[rev-vdW-DF2] Fe2SSe [P4mm], sheet, 2 layers (remark: doubtful): vacuum work function = 4.57 eV
[DFT (PBEsol)] Pd₂GeSi [No. 31]: density of states within about 0.2 eV of the Fermi energy = 0.289 states/eV per atom
[r2SCAN meta-GGA] Cs2SnGeBr3Cl3 [Pmmm] (remark: doubtful: it includes the strain energy of another functional's geometry): energy of mixing ΔE_mix (reference states: Cs₂SnGeBr₆ and Cs₂SnGeCl₆, both in space group P4/mmm) = -2.829 meV/atom
[DFT (PBE)] LaTi₂TaO₈ [No. 119], Ga incorporated on the Ti sublattice (Ga_Ti) (site 1 of 2), on 1 of 6 sublattice sites: substitution energy E_sub = 5.78 eV
[DFT-LDA] Mn₃Al [No. 225], (110) slab, 4.0 Å thick film (remark: not the ground state; doubtful): net spin moment = 0.67 μB per atom
[HSEsol] Pt₃SSe₅, N incorporated on the S sublattice (N_S) in a sheet, on 1 of 4 sublattice sites (remark: doubtful): valence band maximum below the vacuum level = 6.39 eV
[DFT-LDA] MnSiSb₂ [No. 156], (112̄0) slab, 6.0 Å thick film: density of states within about 0.2 eV of the Fermi energy = 0.447 states/eV per atom, spin polarization P close to the Fermi level = 40.71 %, max. atomic spin moment ms = 4.217 Bohr magnetons
[DFT (PBEsol)] SrZnNF [No. 129], La incorporated on the Sr sublattice (La_Sr), 25% La doping: unit-cell parameter a = 3.653 Å, lattice constant c = 8.439 Å, mean distance between the dopant and its 4 nearest neighbours = 2.423 Å, volume change per atom = 0.447 %
[DFT (PBEsol)] CoPd2Ni [Pmm2], (110) surface, 4.3 Å film: specific surface energy = 1.84 J m⁻²
[DFT-LDA] HfTiN₂ [No. 187], (112̄0) slab, 6.0 Å thick film: mean nearest-neighbour (NN) spacing = 2.020 Å, geometric slab thickness excluding atomic radii = 4.557 Å, shortest interatomic distance d_min = 1.940 Å
[PBE+D3(BJ)] Sb₄SeTe₅ [No. 8]: cell volume per atom = 30.6 A^3/atom
[DFT (PBE)] rutile GeO₂, (001) slab, 8.7 Å thick film: E_vac − E_CBM = 6.59 eV
[TPSS] SnSb2S2Te2 [R3m], As substituting for Te (3-fold site), 1 in 8 (remark: doubtful: it includes the strain energy of another functional's geometry): substitution energy E_sub = 0.10 eV
[DFT-LDA] Ni₄GeSi₃ [No. 6], As incorporated on the Ge sublattice (As_Ge), on 1 of 4 sublattice sites: density of states within about 0.4 eV of the Fermi energy = 0.287 states/eV per atom
[vdW-DF-cx] CsYHgS₃ [No. 63]: heat of formation = -1.63 eV atom⁻¹
[DFT (PBEsol)] ZrTiSi₂ [No. 31], (100) slab, 7.4 Å thick film: vacuum work function = 3.79 eV
[PBE0] AlGaSb₂ [No. 156] (remark: doubtful: it includes the strain energy of another functional's geometry): energy of mixing ΔE_mix (reference states: AlSb and GaSb, both in space group P63mc) = 2.100 meV/atom
[DFT (PBEsol)] MgSc₂Ga₂ [No. 127], Pb incorporated on the Mg sublattice (Pb_Mg), on 1 of 6 sublattice sites: substitution energy E_sub = -0.15 eV
[r2SCAN meta-GGA] CaCuP [No. 194]: unit-cell parameter a = 4.013 Å, lattice constant c = 7.902 Å [experimental value: a = 4.056, c = 7.805 Å (powder XRD)]
[r2SCAN meta-GGA] GeSiO₄ [No. 20]: cell volume per atom = 14.3 A^3/atom
[HSE06@PBE] InGaSe₂ [No. 160], two-dimensional crystal, number of layers: 2: computed direct band gap = 1.724 eV
[DFT (PBEsol)] CdHgZnS₃ [No. 156], (112̄0) slab, 6.0 Å thick film: specific surface energy = 0.37 J m⁻²
[DFT (PBEsol)] Ga3AlO6 [R3], neutral Ga vacancy (site 3 of 3), 40-atom cell, from the pure elements: ΔEf = 9.26 eV
[r2SCAN meta-GGA] η-AuSn₄ [No. 68]: unit-cell parameter a = 6.492 Å, unit-cell edge length b = 12.04 Å, lattice constant c = 6.535 Å, density = 8.737 g cm⁻³, mean nearest-neighbour (NN) spacing = 2.892 Å, shortest interatomic distance d_min = 2.892 Å [experimental value: a = 6.516 Å (298 K, Bond X-ray diffractometry, on the paper's own axes); AuSn4 (η, PtSn4 type, Aea2): density = 9.2 g/cm³]